First-principles data

RbScTeS (R-3m) was studied in r2SCAN meta-GGA, where its optical dielectric constant calculated with r2SCAN equals 6.52.
Within r2SCAN meta-GGA, Mg15ZnS16 (P-42m) is found to have an optical dielectric constant calculated with r2SCAN of 3.85.
InSiAsO6 (P312) was studied in r2SCAN meta-GGA, where its optical dielectric constant calculated with r2SCAN equals 3.68.
Within r2SCAN meta-GGA, Rb2Ti2O5 (C2/m) is found to have an optical dielectric constant calculated with r2SCAN of 3.39.
Within r2SCAN meta-GGA, BaMg3Ga2Ge2O10Cl2 (P-1) is found to have an optical dielectric constant calculated with r2SCAN of 3.10.
Within r2SCAN meta-GGA, HfSn2O6 (P42/mnm) is found to have an optical dielectric constant calculated with r2SCAN of 4.14.
Within r2SCAN meta-GGA, Sr8Al12SbO24I (P-43m) is found to have an optical dielectric constant calculated with r2SCAN of 3.11.
Within r2SCAN meta-GGA, bixbyite Lu2O3 is found to have an optical dielectric constant calculated with r2SCAN of 3.87. In experiments on it, the electronic permittivity is 4.
perovskite LaZrO2N was studied in r2SCAN meta-GGA, where its optical dielectric constant calculated with r2SCAN equals 6.27.
Os2GaAl3 (C2) was studied in r2SCAN meta-GGA, where its optical dielectric constant calculated with r2SCAN equals 18.71.
Within r2SCAN meta-GGA, Rb2CuNbTe4 (Fddd) is found to have an optical dielectric constant calculated with r2SCAN of 6.49.
BaHgS2 (I4/mcm) was studied in r2SCAN meta-GGA, where its optical dielectric constant calculated with r2SCAN equals 5.76.
Li3Ba5Ag2Te5F5 (P-4) was studied in r2SCAN meta-GGA, where its optical dielectric constant calculated with r2SCAN equals 4.87.
MgZrF6 (R-3) was studied in r2SCAN meta-GGA, where its optical dielectric constant calculated with r2SCAN equals 2.00.
YScS3 (Pnma) was studied in r2SCAN meta-GGA, where its optical dielectric constant calculated with r2SCAN equals 7.28.
Tl2HgCdInTa3O14 (P-1) was studied in r2SCAN meta-GGA, where its optical dielectric constant calculated with r2SCAN equals 5.88.
Bi2SiO5 (Cmc21) was studied in r2SCAN meta-GGA, where its optical dielectric constant calculated with r2SCAN equals 4.55.
Bi2O2(TeO3) (Aem2) was studied in r2SCAN meta-GGA, where its optical dielectric constant calculated with r2SCAN equals 5.15.
LaTaO4 (C2/c) was studied in r2SCAN meta-GGA, where its optical dielectric constant calculated with r2SCAN equals 4.31. In experiments on LaTaO4 (monoclinic P21/c), the electronic permittivity is 4.63 (ceramic, 300 K, infrared reflectivity fit).
CdAl2GeAs4 (I-4) was studied in r2SCAN meta-GGA, where its optical dielectric constant calculated with r2SCAN equals 10.84.
Within r2SCAN meta-GGA, LiCa3AlAs2Se2 (P2/m) is found to have an optical dielectric constant calculated with r2SCAN of 6.50.